DFT results

r²SCAN gives Mg3Ga8As10 [P3m1] an average volume per atom of 23.0 Å^3/atom.
r²SCAN predicts that CaGeB₂O₆ [C2/c] has an average volume per atom of 8.7 Å^3/atom.
r2SCAN+rVV10 gives GeSbTe [Imm2] an average volume per atom of 28.5 Å^3/atom.
r²SCAN predicts that Mn₂Pt₂Cu₃ intermetallic [C2/m] has an average volume per atom of 13.6 Å^3/atom.
r²SCAN predicts that YScCu₄ intermetallic [F4̄3m] has an average volume per atom of 15.8 Å^3/atom.
r2SCAN+rVV10 gives BaSrC₃ (barium strontium carbide) [Cm] an average volume per atom of 18.8 Å^3/atom.
r²SCAN predicts that Ho₄Si₃B₈ [P2₁] (no spin) has an average volume per atom of 13.2 Å^3/atom.
r2SCAN+rVV10 gives Zn₃Al₂As₄ (zinc aluminum arsenide) [P4̄2m] an average volume per atom of 21.0 Å^3/atom.
r2SCAN+rVV10 predicts that LiAl₂O₂N [Cmc2₁] has an average volume per atom of 10.1 Å^3/atom.
r²SCAN gives Rb2Sc6Se9 [P-31m] an average volume per atom of 26.3 Å^3/atom.
r²SCAN gives Hf₂HgSnB₃ (hafnium mercury tin boride) [P3̄m1] an average volume per atom of 14.7 Å^3/atom.
r²SCAN gives Sc₆Ta₂C₇ (scandium tantalum carbide) [P4₃32] an average volume per atom of 13.1 Å^3/atom.
r2SCAN+rVV10 predicts that YHg2Te4 [R-3m] has an average volume per atom of 34.8 Å^3/atom.
r²SCAN gives Mo6NiZn3N2 [R32] an average volume per atom of 12.7 Å^3/atom.
r²SCAN gives Hf₃Ti₃BTe₂ [P6̄2m] an average volume per atom of 18.0 Å^3/atom.
r2SCANh predicts that Si₁₆C₁₅N [Cm] has an average volume per atom of 10.3 Å^3/atom.
HSE gives Rb₂Na₄MgSc₄HfO₁₂ [Pmma] an average volume per atom of 12.6 Å^3/atom.
r²SCAN predicts that TaNb₅HgBi intermetallic [Cmcm] has an average volume per atom of 20.6 Å^3/atom.
r2SCAN+rVV10 predicts that Sc5Te4Se4 [P-1] has an average volume per atom of 27.2 Å^3/atom.
HSE06+D3 predicts that InAlP2 [I-42d] has an average volume per atom of 22.1 Å^3/atom.
r²SCAN predicts that Ca₁₂Ga₈Al₃SbSi₁₂N₃₆ [P1] has an average volume per atom of 12.1 Å^3/atom.
HSE gives LiGaNb₂O₄ (lithium gallium niobium oxide) [P6₃/mmc] an average volume per atom of 10.7 Å^3/atom.
r2SCAN+rVV10 gives InTe (indium telluride) [Cmcm] an average volume per atom of 31.1 Å^3/atom. In the lab, InTe (Fm-3m) shows a volume of 29.22 Å³/atom (diffraction).
r²SCAN gives CaGe (calcium germanide) [Pnma] an average volume per atom of 24.6 Å^3/atom.